TlBO3 [Pnma, no. 62] by r2SCANh -> calculated energy gap 1.18 eV
AgSi2AsS6 [C2/c, no. 15] by DFT (r2SCAN) -> calculated energy gap 1.16 eV
NiV2O6 [C2/m, no. 12] by r2SCAN+U -> volume 11.0 Å³ per atom [measured: NiV2O6 (P-1): volume 10.88 Å³/atom (diffraction)]
NaMoF4 [P21/c] by DFT (r2SCAN) -> largest atom-resolved magnetic moment 1.62 μB, saturation magnetic polarisation J_s 0.00 T, E(lowest non-FM order) − E(FM) -11 meV per magnetic atom